First-principles data

According to rSCAN, SnMg6Sb [Amm2] has a calculated band gap of 0.0 eV.
At the GGA-PBE level, Li2TaNbO6 [R-3] (+2.4% biaxial strain in the (0001) plane) shows a calculated band gap of 2.8 eV.
According to HSE06 hybrid DFT, antifluorite SnK2Cl6 (+2.25% biaxial strain parallel to (001)) has a calculated band gap of 3.8 eV.
At the DFT-LDA level, Nb3Sn [Pm-3m] (+1.2% shear strain between [001] and [110]) shows a calculated band gap of 0.0 eV. Experiment gives unstrained Nb3Sn (A15, Pm-3n) a band gap of 0 eV (a metal, no gap).
At the GGA-PBE level, ordered Ba0.5Sr0.5HfO3 [Fm-3m] shows a calculated band gap of 3.7 eV.
According to PBE0@PBE, LuLaMgO4 [I4mm] has a calculated band gap of 5.4 eV.
At the GGA-PBE level, SnMo6S8 Chevrel phase (+1.6% biaxial strain parallel to (10-10)) shows a calculated band gap of 0.0 eV. Experimentally, unstrained SnMo6S8 (Chevrel phase, rhombohedral, R-3) has a band gap of 0 eV (a metal, no gap).
At the GGA-PBEsol level, PtInTl [F-43m] (on the lattice of PtInAl) shows a calculated band gap of 0.0 eV.
At the DFT-LDA level, VAlAs2I2 [Cm] (-3% [010] uniaxial strain) shows a calculated band gap of 0.0 eV.
According to HSE06@PBE, ferroelectric LiNbO3 [R3c] (+1.5% biaxial strain in the (0001) plane) has a calculated band gap of 5.4 eV. In the lab, unstrained LiNbO3 (trigonal, R3c) shows a band gap of 4.2 eV (single crystal).
At the GW (G0W0 from LDA) level, 1T-HfS2 (remark: doubtful: differences from other cells or methods may come from unequal k-meshes, smearings or other settings) shows a calculated band gap of 1.8 eV. As measured, HfS2 (P-3m1) has a band gap of 1.9 eV.
At the GGA-PBE level, SnZrSrBaO6 [Pmmm] shows a calculated band gap of 3.4 eV.
At the HSE06@PBE level, zinc-blende GaP shows a calculated band gap of 2.3 eV. As measured, it has a band gap of 2.26 eV (zinc blende, indirect).
According to r2SCAN+D3(BJ), Pd2Ru3Ge2Si3 [Cmmm] (external pressure of 4.5 GPa) has a calculated band gap of 0.0 eV.
At the PBE+D3(BJ) level, PtSnS4 [P2/m] shows a calculated band gap of 0.7 eV.
According to PBEsol+U, ZrGeO4 [P2/c] has a calculated band gap of 3.4 eV.
At the GGA-PBEsol level, InAl2AsSb2 [Cm] shows a calculated band gap of 0.5 eV.
According to HSE06@PBE, ordered Ge0.5Si0.5O2 [Cmmm] has a calculated band gap of 4.6 eV.
According to HSEsol, GaCuI4 [I-4] has a calculated band gap of 2.8 eV.
According to GGA-PBEsol, ordered Sn0.25Si0.75O2 [P1] (keeping the Si3GeO8 lattice) has a calculated band gap of 3.7 eV.
According to LAK, NbLaO4 [P-4m2] has a calculated band gap of 1.9 eV. Measurements on NbLaO4 (C2/c) find an optical gap of 4.35 eV (from a fit that allows for excitons, at an unstated temperature, by diffuse reflectance, on a powder).
At the GGA-PBEsol level, ordered CuIn0.5Al0.5O2 [P2/m] (+1.5% [010] uniaxial strain) shows a calculated band gap of 1.1 eV.
At the r2SCAN meta-GGA level, delafossite RhCuO2 shows a calculated band gap of 1.0 eV. Measurements on it find an optical gap of 1.9 eV (roughly, at an unstated temperature, by diffuse reflectance, on a powder).
According to HSE06 hybrid DFT, marcasite-type FeSe2 [Pnnm] (+1.2% [010] uniaxial strain) (remark: doubtful: the k-points may have missed a band edge, or a crossing of bands) has a calculated band gap of 1.6 eV. Experimentally, unstrained FeSe2 (Pnnm) has a band gap of 0.9 eV.